| compound | space group | case | experiment | method | remark | result |
|---|---|---|---|---|---|---|
| ordered BaS0.2Se0.8 | Immm | under uniaxial strain of +2.4% in the [010] direction | - | DFT (r2SCAN) | - | longest S–X distance (X = first-shell neighbor) 3.383 Å; average transverse strain -0.322 % |
| Ti4Cr | I4/m | - | - | BLYP | - | atomic volume 16.5 Å^3/atom |
| WP2 | C2/m | ε_biax = +1.5% in the (100) plane | unstrained WP2 (C2/m): volume = 14.60 Å³/atom (diffraction) | PET-OMat-S (machine-learned potential) | - | atomic volume 15.2 Å^3/atom |
| TiS | P63/mmc | -3.6% uniaxial strain along [1-100], other dimensions held | - | vdW-DF2 | without LO-TO splitting | highest optical phonon frequency at Γ 319 1/cm |
| monoclinic As2Se3 | P21/c | under uniaxial strain of -3% in the [001] direction | unstrained As2Se3 (P21/c): volume = 25.93 Å³/atom (diffraction) | r²SCAN+rVV10 | - | atomic volume 26.1 Å^3/atom |
| NbMo4Pt2Rh | P-4m2 | - | - | SOGGA11 | - | atomic volume 15.7 Å^3/atom |
| Pd3Si2 | R-3m | +2.4% biaxial (0001) strain at constant perpendicular cell length | - | MACE-MPA-0 (machine-learned potential) | - | wavenumber of the lowest-lying optical phonon at the Brillouin zone centre (negative if imaginary) 48.06 1/cm |
| Ag2ZnGeTe4 | I-4 | - | - | PET-OMAD-S (machine-learned potential) | - | E_f -0.11 eV per atom |
| SrB2C2 | P4/mbm | - | - | DFT-PBEsol | - | wavenumber of the lowest-lying optical phonon at the Brillouin zone centre (negative if imaginary) 126.0 1/cm |
| Ta3NbPt | Cm | - | - | DFT (LDA) | doubtful: it includes the strain energy of another functional's geometry | E_f -0.26 eV per atom |
| Al4NP2Bi | P-4m2 | - | - | DFT-PBEsol | - | atomic volume 19.4 Å^3/atom |
| Au6ZnCu2 | P-1 | - | - | hybrid DFT (HSE06) | - | theoretical bandgap 0.00 eV |
| K2H2S | C2/c | - | - | DFT (r2SCAN) | without LO-TO splitting | highest optical phonon frequency at Γ 4229 1/cm |
| K2CaPbO4 | P2/m | - | - | mBJ | - | theoretical minimum direct band gap 3.115 eV |
| YAg4Al | F-43m | - | - | SCAN+rVV10 | - | atomic volume 18.9 Å^3/atom |
| V5Cu | Cmmm | - | - | DFT (r2SCAN) | - | DOS near EF (about ±0.2 eV) 1.110 states/eV per atom; Drude ħω_p (rms average over x, y and z) 4.565 eV; ρ0λ averaged over transport directions 7.801 10⁻¹⁶ Ω m² |